compound, symmetry, system, lab value, functional, remark, result
AuCu3, I4/mmm, -, AuCu3 (Pm-3m): volume 13.08 Å³/atom (diffraction), EAM (force field), -, volume per atom 13.0 Å3/atom
orthorhombic Li2H4O2BrI, Pmm2, "N_O center (site 1 of 2), site fraction 1/8", -, DFT (PBEsol), -, substitution energy E_sub 4.56 eV
orthorhombic CuLaCaSe2Te, Cmcm, "neutral V_Ca center, 36-atom host supercell, chemical potentials taken from the elemental phases", -, DFT-LDA, doubtful: it includes the strain energy of another functional's geometry, formation energy E_f 4.73 eV
trigonal CdAgLaP2, P3m1, "neutral V_P center (next to 3 Ag, 1 Cd and 3 La), 45-atom simulation cell", -, hybrid DFT (HSE06), doubtful, total magnetic moment per cell 0.250 μB; largest atomic spin magnetic moment 0.023 μB
Ni7Cu2, P-31m, -, -, SevenNet-l3i5 (machine-learned potential), -, lowest zone-center optical phonon frequency (negative if imaginary) 96.90 1/cm
Sc4MoAl3, I4/mmm, -, -, hybrid DFT (HSE06), -, E_form -0.42 eV per atom
monoclinic Fe4Mn3, C2/m, -, -, TM, -, electronic DOS in a window of about ±0.2 eV centered on the Fermi energy 1.140 states/eV per atom; DOS spin polarization near E_F 53.72 %; largest atomic spin magnetic moment 2.061 μB
SrZnSi, P63/mmc, "Ge substituting for Si, 1 in 8", -, r²SCAN+D3(BJ), -, electronic DOS in a window of about ±0.4 eV centered on the Fermi energy 0.216 states/eV per atom
monoclinic TiHf2S5Se, Cm, "two-dimensional (2D) nanosheet, 1-layer", -, HISS, -, ionization potential 6.90 eV
monoclinic Zn3CdS3Te, Cm, "neutral Te_i center, 32-atom simulation cell", -, hybrid DFT (HSE06), -, calculated widest DOS gap near the Fermi level E_F 1.351 eV; calculated HOMO-LUMO energy gap ΔE_HL 1.351 eV
rhombohedral Ba4As, R-3m, "Rb_Ba center (12-fold site), site fraction 1/28", -, DFT (r2SCAN), -, substitution energy E_sub 0.02 eV
monoclinic Mo3TaSe8, Pm, "As_Se center (site 7 of 8), 12.5% As doping", -, HSE06+D3(BJ), "doubtful: the average over energy may be far from the value at the Fermi level itself, and can even change the other way", electronic DOS in a window of about ±0.4 eV centered on the Fermi energy 0.245 states/eV per atom